Computed values

cubic perovskite rubidium lead triiodide; DFT (PBEsol); electron effective mass m* 0.15 m0
tetragonal germania, P = 16 GPa; DFT-LDA; a-axis lattice constant 4.286 angstrom; lattice parameter c 2.841 angstrom; ρ_calc 6.659 g/cm3; average nearest-neighbor distance 1.844 angstrom; smallest first-neighbour distance of oxygen 1.844 angstrom; longest O–X distance (X = first-shell neighbor) 1.851 angstrom; vs experimental value: GeO2 (P42/mnm) at ambient pressure: a = 4.396 Å (298 K, X-ray powder diffraction); GeO2 (tetragonal, P42/mnm) at ambient pressure: density = 6.24 g/cm³
CdZnTe2 (space group Pmn21, orthorhombic), (001) plane strained biaxially by +2%, remaining dimensions unchanged; HSE06@PBE; computed smallest direct gap 1.483 eV
InGa3Al2P6 (space group Pm, monoclinic), uniaxial strain ε = +1.5% along [010]; GW (G0W0 from PBE); computed smallest direct gap 2.156 eV
MgCd2Zn5S8 (space group P3m1); DFT (PBE); atomic volume 21.9 Å³/atom
PdRuCo8 (space group P2/m, monoclinic), biaxial ε∥ = -2%, (010) plane; DFT (PBEsol); density of electronic states g(E) within roughly 0.2 eV on either side of the Fermi level 1.281 states/eV per atom; spin polarization ratio near the Fermi energy -33.69 %; highest spin magnetic moment among all atomic sites 1.733 μ_B; strain energy 12.63 meV atom⁻¹; mean in-plane stress σ∥ (positive = tensile) -9.035 GPa
In3GaN4 (space group P-43m); PBE+D3; lowest q = 0 optical phonon frequency ν_opt (minus sign if imaginary) 105.1 cm⁻¹
KZnLaH6 (space group P3m1); revPBE; electron effective mass m* 0.63 m0
VSn2PtS8, sheet, biaxial strain ε∥ = -1.6%; HSE06 hybrid DFT; highest spin magnetic moment among all atomic sites 1.053 μ_B
CsRbI8 (space group Pc, monoclinic), biaxial ε∥ = +1%, (001) plane; PET-MAD-S 1.6 (machine-learned potential); strain energy 0.413 meV atom⁻¹; mean in-plane stress σ∥ (positive = tensile) 0.135 GPa
boron arsenide (space group Fmm2, orthorhombic); DFT-LDA; atomic volume 18.1 Å³/atom; vs experimental value: BAs (F-43m): volume = 13.63 Å³/atom (diffraction)
Lu2TaNbO8 (space group P2, monoclinic); DFT (PBEsol); atomic volume 11.7 Å³/atom
MgAuAl (space group F-43m, cubic); r2SCAN meta-GGA; atomic volume 19.7 Å³/atom
Cd8SSe4Te3 (space group P3m1, trigonal); DFT (PBE); a-axis lattice constant 4.473 angstrom; lattice parameter c 29.25 angstrom; ρ_calc 5.342 g/cm3; average nearest-neighbor distance 2.707 angstrom
PdFe (space group P-6m2, hexagonal); SevenNet-0 (machine-learned potential); lowest q = 0 optical phonon frequency ν_opt (minus sign if imaginary) 103.4 cm⁻¹
TiVO4 (space group Pc, monoclinic); PET-OMat-S (machine-learned potential); atomic volume 10.6 Å³/atom
CuAl7 (space group C2/m, monoclinic), biaxial ε∥ = -2.4%, (001) plane; EAM (force field); atomic volume 14.4 Å³/atom
GaSbSe3, sheet; DFT-LDA; mh* (harmonic average over directions) 0.344 m0
Co3Ag (space group Imm2), +3% shear strain between [001] and [010]; EAM (force field); strain energy 0.307 meV atom⁻¹; shearing stress (τ) 0.259 GPa
MgIn2HfO6 (space group P-3m1, trigonal), uniaxial ε_[11-20] = +2.25%, ε⊥ = 0; r2SCAN meta-GGA (remark: doubtful); mh* (harmonic average over directions) 2.068 m0
CaCu5-type lanthanum pentanickel, P = 8 GPa; vdW-DF (remark: doubtful: the smearing may have much effect on the result); total magnetic moment per atom 0.13 Bohr magnetons per atom
AlBNSb (space group Pmm2); PET-OMat-S (machine-learned potential) (remark: without LO-TO splitting); maximum zone-center phonon frequency (no LO-TO splitting) 888 cm⁻¹
Pb2Ge5Si5 (space group P3m1, trigonal); DFT (PBEsol) (remark: doubtful: it includes the strain energy of another functional's geometry); heat of formation 0.22 eV/atom
Li4Au2GePb (space group R3m, rhombohedral); DFT (PBE); ρ_calc 8.530 g/cm3; average nearest-neighbor distance 2.686 angstrom; a-axis lattice constant 4.556 angstrom; lattice parameter c 22.79 angstrom; mean Ge-site bond distance (CN = 8) 2.725 angstrom